First-principles data

Compound, Symmetry, Case, lab value, Method, Remark, Result
Ba2As6O11, P1, -, -, r²SCAN, -, "ν of the strongest IR band 603 cm^-1; IIR of the strongest band 1616 km/mol; total IR intensity 12585 km/mol; ωLO,max 852 cm^-1"
ye'elimite (C4A3$), I-43m, -, -, r²SCAN, signs depend on the cell's orientation, frequency-doubling coefficient d14 -0.37 pm/V
Cu3AsSe2S2, C2, T = 300 K, -, r²SCAN, -, median mean free path of heat-carrying phonons 96 nm; median group velocity vg of the heat carriers 2.4 km/s; median τ of heat-carrying phonons 30 ps
Ca3InAs2N, Immm, conduction electrons, -, HSE06 with spin–orbit coupling, -, Seebeck coefficient α for a doping density of 1e+18/cm³ at 900 K -97 uV/K; Seebeck coefficient α for a doping density of 1e+19/cm³ at 900 K -128 uV/K; Seebeck coefficient α for a doping density of 1e+20/cm³ at 900 K -128 uV/K
FeAsP, Pmn21, T = 300 K, -, r²SCAN, -, cubic anharmonic force as a percentage of the harmonic force at classical thermal displacements 11; four-phonon share of heat-carrying phonon scattering in per cent 4; Wigner coherence term as a percentage of total κL 0.00
Nb3Al2C, P4132, -, -, r²SCAN, -, zero-point volume expansion 0.46 % of volume; equilibrium volume at 300 K 15.00 Å3/atom; theoretical density at a temperature of 300 K 6.36 g/cm³; bulk modulus without zero-point or thermal effects 199 GPa; bulk modulus K at T = 0 K 195 GPa; bulk modulus K at T = 300 K 193 GPa
Y3NbO7, P-1, conduction electrons, -, HSE06 with spin–orbit coupling, -, Seebeck coefficient α for a doping density of 1e+18/cm³ at 300 K -636 uV/K; Seebeck coefficient α for a doping density of 1e+19/cm³ at 300 K -438 uV/K; Seebeck coefficient α for a doping density of 1e+20/cm³ at 300 K -242 uV/K; Seebeck coefficient α for a doping density of 1e+21/cm³ at 300 K -70 uV/K
CsBiF6 (cesium hexafluorobismuthate), R-3, -, -, r²SCAN, -, low-frequency dielectric constant 5.1
Mg4CdS5, I-4m2, T = 300 K, -, r²SCAN, -, phonon thermal conductivity in the a direction inside one 100 nm grain 9.8 W/(m·K); lattice thermal conductivity along the b axis within a single 100 nm grain 9.8 W/(m·K); κL along c in a single 100 nm grain 1.8 W/(m·K)
Ag2AlBS4, I-4, -, -, r²SCAN, -, "ν of the strongest IR band 604 cm^-1; IIR of the strongest band 1277 km/mol; total IR intensity 3225 km/mol; ωLO,max 635 cm^-1"
Gd3Y13O24, C2, -, -, r²SCAN, -, switching energy barrier ΔE (upper limit) 167 meV atom⁻¹; potential-well depth of the polar phase (upper limit) 167 meV atom⁻¹; upper bound on the ideal switching field 60.5 MV/cm; energy of the nonpolar reference structure relative to the polar phase 167 meV atom⁻¹
SrLa3MgAlO8, Amm2, -, -, r²SCAN, -, maximum Pockels coefficient r_max 3.78 pm/V; (n³r)_max 33.5 pm/V; largest n³r divided by the dielectric constant along the field 0.92 pm/V
SrMn2P2, I4/mmm, T = 600 K, -, r²SCAN, -, median speed of the phonons responsible for heat conduction along the hardest heat-flow direction 1.9 km/s; median τ of heat-carrying phonons along the direction of lowest κ 5.0 ps
Ca4Mn2O7, Cmce, T = 300 K, -, r2SCAN+U, -, median mean free path of heat-carrying phonons 24 nm; median group velocity vg of the heat carriers 4.1 km/s; median τ of heat-carrying phonons 5.4 ps
Y2SiO5 (YSO), P21/c, conduction electrons, -, r2SCAN with spin–orbit coupling, -, Seebeck coefficient α for a doping density of 1e+18/cm³ at 300 K -544 uV/K; Seebeck coefficient α for a doping density of 1e+19/cm³ at 300 K -349 uV/K; Seebeck coefficient α for a doping density of 1e+20/cm³ at 300 K -174 uV/K; Seebeck coefficient α for a doping density of 1e+21/cm³ at 300 K -70 uV/K
RbScO2, R-3m, -, RbScO2 (P63/mmc): volume = 14.63 Å³/atom (diffraction), r²SCAN, -, average volume per atom 14.7 Å3/atom
Ga7AlSb8, F-43m, -, -, r2SCAN+rVV10 and r2SCAN, -, "largest thickness-shear coupling k² 0.7 %; maximum effective transverse piezoelectric coefficient e31,f 0.20 C m⁻²; highest piezoelectric harvester figure of merit 0.3 GPa"
ZnInGaTe4, I-4, T = 600 K, -, r2SCAN+rVV10, -, median mean free path of heat-carrying phonons 40 nm; median group velocity vg of the heat carriers 1.7 km/s; median τ of heat-carrying phonons 22 ps
MgCd7Te8, F-43m, -, -, r²SCAN, -, temperature coefficient of the valence band edge at 300 K (fixed lattice) 0.18 meV/K; ZPR_v at fixed lattice constants 26 meV; valence band edge shift at 300 K (fixed lattice) 69 meV
La2Si2O7, P21/c, -, -, r²SCAN, -, calculated energy gap 5.15 eV
KSmHP3O10, P-1, T = 600 K, -, r²SCAN, -, cutoff frequency for 50% of the phonon heat transport 41 cm^-1; cutoff frequency for 90% of the phonon heat transport 345 cm^-1
BaNiAtO6, C2, T = 300 K, -, r2SCAN+U, -, phonon thermal conductivity in the a direction inside one 100 nm grain 3.8 W/(m·K); lattice thermal conductivity along the b axis within a single 100 nm grain 3.3 W/(m·K); κL along c in a single 100 nm grain 2.2 W/(m·K)
Cd3(BO3)2 (cadmium orthoborate), Pnnm, conduction electrons, -, HSE06 with spin–orbit coupling, -, maximum power factor divided by relaxation time at 300 K 2.6 ×10¹⁰ W/(m K² s); maximum power factor divided by relaxation time at 600 K 7.2 ×10¹⁰ W/(m K² s); maximum power factor divided by relaxation time at 900 K 13 ×10¹⁰ W/(m K² s)
CaBiCuS3, P21/m, -, -, r2SCAN with spin–orbit coupling, "The undoped crystal's own electrons and holes change the coefficient by 10 μV/K or more up to 10¹⁹ per cm³ at 600 K and up to 10²⁰ at 900 K, and the second set's often at heavier doping and lower temperature too. Those values, of which some even have their sign reversed, hang on the gap, and on giving electrons and holes the same relaxation time. r2SCAN usually makes a gap too narrow. HSE06 gives these bands a gap of 1.22 eV", undoped Seebeck coefficient at 300 K in the density-of-states scattering model -816 uV/K; undoped Seebeck coefficient at 600 K in the density-of-states scattering model -335 uV/K; undoped Seebeck coefficient at 900 K in the density-of-states scattering model -180 uV/K
Ni2TaGa, Fm-3m, -, -, r²SCAN, -, Ni-projected mean phonon frequency 141 cm^-1; Ta-projected mean phonon frequency 130 cm^-1; Ga-projected mean phonon frequency 175 cm^-1
clinopyroxene magnesium metagermanate, -, -, "MgGeO3 (phase not stated): refractive index = 1.755 (at 589 nm, middle principal value)", HSE, -, electronic part of the relative permittivity (εel) 3.07; optical refractive index 1.75; optical birefringence 0.033; reflectivity below the band gap 0.075; αel 5.30 Å³ per formula unit
NiIrSbO6, P42nm, T = 300 K, -, r2SCAN+U, -, median mean free path of heat-carrying phonons 120 nm; median group velocity vg of the heat carriers 3.4 km/s; median τ of heat-carrying phonons 30 ps
CaSnSe3, R-3, at 300 K, -, r2SCAN+rVV10, -, κL along a 2.4 W/(m·K); κph ∥ b 2.4 W/(m·K); lattice thermal conductivity κl in the c direction 2.1 W/(m·K)
TaIrSi, F-43m, -, -, r²SCAN, -, root-mean-square displacement of Ta along one axis at 298 K 0.051 angstrom; root-mean-square displacement of Ir along one axis at 298 K 0.052 angstrom; root-mean-square displacement of Si along one axis at 298 K 0.065 angstrom
MgIn2P2, P63/mmc, T = 300 K, -, r²SCAN, -, phonon frequency at 50% of cumulative κ_lat (grain size 100 nm) 62 cm^-1; phonon frequency at 90% of cumulative κ_lat (grain size 100 nm) 207 cm^-1
NaGdCl4, P-1, -, -, r2SCAN+rVV10, -, Na-projected mean phonon frequency 137 cm^-1; Gd-projected mean phonon frequency 110 cm^-1; Cl-projected mean phonon frequency 163 cm^-1
TlCuHfSe3, Cmcm, conduction electrons, -, r2SCAN with spin–orbit coupling, "The undoped crystal's own electrons and holes change the coefficient by 10 μV/K or more up to 10¹⁸ per cm³ at 600 K and up to 10¹⁹ at 900 K, and the second set's often at heavier doping and lower temperature too. Those values hang on the gap, and on giving electrons and holes the same relaxation time. r2SCAN usually makes a gap too narrow. HSE06 gives these bands a gap of 1.19 eV", maximum power factor divided by relaxation time at 300 K 28 ×10¹⁰ W/(m K² s); maximum power factor divided by relaxation time at 600 K 52 ×10¹⁰ W/(m K² s); maximum power factor divided by relaxation time at 900 K 68 ×10¹⁰ W/(m K² s)